Simulation summary

Cu2InGaO4 in P-3m1, +1.2% (0001) biaxial strain | PBE+U | calculated band gap: 0.38 eV
CsPbBr2I in Amm2 | DFT-PBEsol | calculated band gap: 1.24 eV
RhCu3 in Cmme | BLYP | calculated band gap: 0.00 eV
CdCl2 in R-3m, shear strain of +1.5% between the [0001] and [1-100] directions | PBE+D3(BJ) | calculated band gap: 3.40 eV [experimental value: unstrained CdCl2 (R-3m): band gap = 6.4 eV (single crystal, near-normal-incidence reflectance)]
ordered W0.5Mo0.5O3 in Amm2, shear strain of +1.2% between the [100] and [010] directions | GW (G₀W₀@PBE) | calculated band gap: 2.33 eV
Al8P7As in Pmm2, -1% uniaxial strain along [010] | DFT-PBE | calculated band gap: 1.45 eV
Mo2SeS3, sheet, +0.8% uniaxial strain along a shortest lattice vector | DFT-PBE | calculated band gap: 1.72 eV
ordered Sn0.2Si0.8C in I-4m2, -1.5% (001) biaxial strain | DFT-r2SCAN | calculated band gap: 1.30 eV
GeSi3 in R3m, -1.5% biaxial strain in the (0001) plane | HSE06@PBE | calculated band gap: 0.92 eV
GeSi2N4 in Pm, -3% uniaxial strain along [010] | DFT-PBEsol | calculated band gap: 3.69 eV
GeSi5 in I-4m2, -1% (110) biaxial strain | r²SCANh | calculated band gap: 1.07 eV
Mg2SSe in P3m1 | DFT-HSE06 | calculated band gap: 3.89 eV
ordered Ge0.5Si0.5O2 in C2, +1.5% (001) biaxial strain | HSE06@PBE | calculated band gap: 5.73 eV
ZrNbN2 in Imma, +1% uniaxial strain along [100] | DFT-PBEsol | calculated band gap: 0.00 eV
AuTe2I in Pmma, -1.6% strain applied along the [010] axis | DFT-r2SCAN | calculated band gap: 0.00 eV
SrFe2TiO6 in P4/mmm | DFT-PBEsol (remark: doubtful) | calculated band gap: 0.00 eV
NbNi9Al2 in P4/mmm | optB88-vdW | calculated band gap: 0.00 eV
HfGeO4 in P-4m2 | PBE0@PBE | calculated band gap: 3.10 eV
PbZnSe2 in P3m1 | HSE06@PBE | calculated band gap: 0.98 eV
Ca2AuN in Fm-3m, at 10 GPa | GW (G₀W₀@PBE) | calculated band gap: 0.60 eV
CdB2HfO6 in R-3, under biaxial strain of +2.4% in the (0001) plane, other dimensions fixed | HSE06@PBE | calculated band gap: 5.27 eV
SrCaRu2O6 in P4/mmm, at 12 GPa | DFT-PBE | calculated band gap: 0.00 eV
Ba2SrZr3O9 in Pmm2 | HSEsol | calculated band gap: 4.59 eV
rhombohedral perovskite LaGaO3, +1.5% strain applied along the [0001] axis | DFT (LDA) | calculated band gap: 3.18 eV [experimental value: unstrained LaGaO3 (Pnma): band gap = 4.4 eV]